DFT results

Formula  Space group  Case  Theory  Remark  Volume [Å³ per atom]  experimental value
Ba4Y2ScInSe10  Cm  -  PBEsol  -  28.5  -
CoNiAl intermetallic  I4mm  +1.5% uniaxial strain along [110]  SevenNet-l3i5 (machine-learned potential)  doubtful: it relaxed to a cell whose proportions differ from the given one's by over 8%  11.6  -
yttrium scandium indium nitride YSc6InN8  C2/m  at 6 GPa  PBE  -  11.8  -
AlB3N4  Imm2  -  GFN1-xTB (tight binding)  doubtful: it relaxed to a cell whose proportions differ from the given one's by over 8%  11.6  -
α-Sn  -  -  PET-OMAD-S (machine-learned potential)  -  34.8  volume 34.19 Å³/atom (diffraction)
Al2NP  R-3m  -  PBEsol  -  11.8  -
K2Mn2O3F2  C2/m  -  PBE+U  -  18.5  -
zirconium lead oxide Zr2PbO3  P-6m2  at 9 GPa  PW91  -  13.9  -